Computed values

Q: What does PET-OMAD-S (machine-learned potential) give for copper gallium disulfide [P3m1] (under biaxial strain of +1% in the (10-10) plane)?
A: The strain-induced change in total energy is 1.443 meV atom⁻¹ and the avg. in-plane stress (+ = tension) is 1.210 GPa.

Task: estimate the DFT (PBE) result for Al3RuCoNi [P4mm].
Answer: E_f -0.63 eV per atom

Task: estimate the PET-OMAD-S (machine-learned potential) result for CaFCl [P63/mmc] (+0.75% strain applied along the [1-100] axis).
Answer: V/N 17.7 Å^3/atom
When unstrained CaFCl (P4/nmm) is measured, the volume is 17.23 Å³/atom (diffraction).

Q: What does rev-vdW-DF2 give for α-cristobalite GeO2 [P41212]?
A: The V/N is 14.6 Å^3/atom.
Measurements on GeO2 (P42/mnm) find a volume of 9.26 Å³/atom (diffraction).

Q: What does DFT (PBE) give for ZrSi3O8 [C2/m]?
A: The calculated direct gap Eg,dir is 3.014 eV.

Task: estimate the DFT (PBEsol) result for Cd2STe [P3m1].
Answer: K0 48 GPa

Task: estimate the HSE06 hybrid DFT result for fluorite TiO2 [Fm-3m].
Answer: calculated band-gap energy 2.55 eV
In the lab, TiO2 (phase not stated) shows a band gap of 3.0 eV (298 K).

Q: What does PET-OMAD-S+D3(BJ) (machine-learned potential) give for ZrPtS4 [P-1]?
A: The E_f is -1.04 eV per atom.